{"formula": "Ba24VMo7O48", "sg": "P1", "xc": "r2SCAN", "energy of formation [eV per atom]": -2.8}
{"formula": "La-Zn compound LaZn₄", "sg": "Cmcm, #63", "xc": "r2SCAN", "energy of formation [eV per atom]": -0.4, "experimental value": "formation enthalpy -162 kJ/mol (powder, 298 K, solution calorimetry in liquid tin)"}
{"formula": "La-Co-Ni compound LaCoNi₄", "sg": "Cmmm, #65", "xc": "r2SCAN", "elongation of the equilibrium shape": 1.09, "flatness of the equilibrium shape": 1.03, "share of the equilibrium shape on its main form of face [%]": 24, "mean surface energy of the equilibrium shape [J/m²]": 1.79, "formation energy of a 5 nm particle [eV per atom]": 0.026, "sphericity of the equilibrium shape": 0.97}
{"formula": "ZrW2", "sg": "Fd-3m", "case": "(331) surface", "xc": "PBEsol", "surface energy [J/m²]": 3.3}
{"formula": "CaGeSe2", "sg": "R-3m", "xc": "r2SCAN+rVV10", "shear modulus [GPa]": 38, "Young's modulus [GPa]": 94}
{"formula": "Y2Bi2O7", "sg": "P21", "case": "neutral O vacancy, O-rich", "xc": "r2SCAN", "defect formation energy [eV]": 0.8}
{"formula": "VSCl (201) surface", "sg": "C2/m, #12", "xc": "r2SCAN+rVV10", "surface energy [J/m²]": 0.3}
{"formula": "Pd-Cd compound Pd₂Cd", "sg": "Pnma, #62", "xc": "r2SCAN", "energy of formation [eV per atom]": -0.4}
{"formula": "magnesium ruthenium germanide (MgRuGe)", "sg": "Pnma, #62", "xc": "r2SCAN+rVV10", "density [g/cm³]": 6.79, "energy above competing phases [meV/atom]": 33, "cohesive energy [eV/atom]": 4.51, "states at Fermi level [per eV per atom]": 0.41}
{"formula": "CuAu-I Ga₀.₅Al₀.₅As", "xc": "r2SCANh", "net moment [μB per atom]": 0.0}
{"formula": "Er-Rh-Zn compound ErRh₃Zn₂", "sg": "P3̄m1, #164", "case": "neutral vacancy on the Zn sublattice (V_Zn), Zn-rich", "xc": "r2SCAN", "defect formation energy [eV]": 2.2}
{"formula": "Rb₂CaP₂O₆", "sg": "R3̄m, #166", "xc": "HSE06", "calculated band gap [eV]": 6.3}
{"formula": "scandium titanium oxide (Sc₂Ti₂O₇)", "sg": "Fd3̄m, #227", "xc": "DD-r2SCANH", "calculated band gap [eV]": 4.3}
{"formula": "V₄GaGeC₂ (101̄0) surface", "sg": "P6̄m2, #187", "case": "slab: large", "xc": "r2SCAN", "adsorption energy of H by r2SCAN [eV]": -0.39, "adsorption energy of N by r2SCAN [eV]": -1.11, "adsorption energy of H less that of N by r2SCAN [eV]": 0.72}
{"formula": "calcium iron nitride (Ca₂Fe₂N₃)", "sg": "C2/m, #12", "xc": "r2SCAN", "net moment [μB per atom]": 0.0}
{"formula": "Y-Ag-Al compound Y₂Ag₅Al₅", "sg": "Pmmm, #47", "xc": "r2SCAN", "energy of formation [eV per atom]": -0.4}
{"formula": "copper tantalum oxide (CuTa₃O₈)", "sg": "C2/m, #12", "xc": "r2SCAN+rVV10", "net moment [μB per atom]": 0.0}
{"formula": "Li-Au compound LiAu₇", "sg": "Fm3̄m, #225", "case": "(111)-oriented surface", "xc": "RPBE", "remark": "on the LiAu3 side of (111), next to Au", "barrier to splitting gaseous H2 in RPBE [eV]": 1.08, "transition-state energy for splitting H2 in RPBE [eV]": 1.08, "energy of H2's fragments side by side in RPBE [eV]": 0.42}
{"formula": "calcium iron oxide (CaFe₃O₅)", "sg": "Cmcm, #63", "xc": "r2SCAN", "energy of formation [eV per atom]": -2.0}
{"formula": "Sr2GaSnN", "sg": "P21/m", "xc": "r2SCAN+rVV10", "energy of formation [eV per atom]": -0.7}
{"formula": "Ba2NiWO6", "sg": "Fm-3m", "case": "(110) surface", "xc": "r2SCAN+U", "surface energy [J/m²]": 1.1}
{"formula": "stannite-type CuZn₂InS₄", "case": "neutral vacancy on the Cu sublattice (V_Cu)", "xc": "r2SCAN", "change of the net moment by a vacancy [μB]": 0.00}
{"formula": "ScTi9N9", "sg": "P-1", "xc": "r2SCAN", "energy of formation [eV per atom]": -1.9}
{"formula": "ordered InAs₀.₂₅P₀.₇₅", "sg": "P4̄3m, #215", "case": "O in an interstitial position (Oᵢ)", "xc": "r2SCAN+rVV10, against HSE06's band edges", "defect's deepest level, from the nearer band edge [eV]": 0.01}